Calculated properties

PBEsol run on ordered Ga0.8Al0.2As0.2Sb0.8 (space group No. 160) finished: B0 = 54 GPa
PBEsol run on Cs2ThPbSeS3 (space group No. 6) finished: B0 = 37 GPa
PBEsol run on Nb6TiPt (space group Pm-3) finished: B0 = 195 GPa
PBEsol run on Mo2RhNi (space group No. 123) finished: B0 = 279 GPa
PBEsol run on SrAgF4 (space group No. 140) finished: B0 = 65 GPa
MACE-MPA-0 (machine-learned potential) run on Ta3CuZn2 (space group No. 123) finished: B0 = 157 GPa
r2SCAN run on InB2N2P (space group No. 119) finished: B0 = 191 GPa
PET-OMAD-S (machine-learned potential) run on ordered Mo0.5W0.5Ni4 (space group No. 83) finished: B0 = 235 GPa
SG4 run on ScInS2 (space group R3m) finished: B0 = 52 GPa
LDA run on BaMoO4 (space group Cmcm) finished: B0 = 47 GPa [measured: BaMoO4 (scheelite, I41/a): bulk modulus 56 GPa (high-pressure synchrotron powder X-ray diffraction)]
PBEsol run on ordered Mg0.5Cd0.25Zn0.25S (space group No. 160) finished: B0 = 62 GPa
PBEsol run on RbKPtC2 (space group No. 156) finished: B0 = 42 GPa
PBEsol run on AgInSn2 (space group No. 123) finished: B0 = 56 GPa
MACE-MPA-0 (machine-learned potential) run on Ba6In2ON (space group Fm-3m) finished: B0 = 31 GPa
MACE-MPA-0 (machine-learned potential) run on Hf3TaN (space group Pm-3m) finished: B0 = 175 GPa
PBEsol run on ZrRuAl (space group No. 63) finished: B0 = 166 GPa
PBEsol run on NiSiGe (space group No. 31) finished: B0 = 137 GPa
PBEsol run on LuOF (space group No. 62) finished: B0 = 122 GPa
HSE06 run on Sn2PbSi (space group No. 156) finished: B0 = 46 GPa
HSE06 run on SrSn2Te3 (space group No. 164) finished: B0 = 40 GPa
PET-OMAD-S (machine-learned potential) run on Ta3MoGeP3 (space group Amm2) finished: B0 = 193 GPa
PBEsol run on Sr3ZnN2O (space group P4/mmm) finished: B0 = 79 GPa
PBEsol run on CaCdF4 (space group No. 141) finished: B0 = 97 GPa
MACE-MPA-0 (machine-learned potential) run on IrRh5Si4 (space group C2/m) finished: B0 = 215 GPa
PET-OMat-S (machine-learned potential) run on Ca3Li2Zn2P4 (space group P-3m1) finished: B0 = 57 GPa
SevenNet-0 (machine-learned potential) run on Ga2BiSbO8 (space group No. 65) finished: B0 = 150 GPa
HSE06 run on Mg4LaCd (space group P4/mmm) finished: B0 = 38 GPa
PBEsol run on ordered NaCd0.5Zn1.5Al0.5Ga0.5Se4 (space group No. 1) finished: B0 = 47 GPa
PBEsol run on Li12BiSb3 (space group No. 221) finished: B0 = 33 GPa
PBEsol run on TiNbSb (space group I4mm) finished: B0 = 150 GPa
HSE06 run on ordered Cd0.5Hg0.5S0.5Te0.5 (space group No. 25) finished: B0 = 48 GPa
PET-OMat-S (machine-learned potential) run on LaNiGe2Sn (space group I4mm) finished: B0 = 79 GPa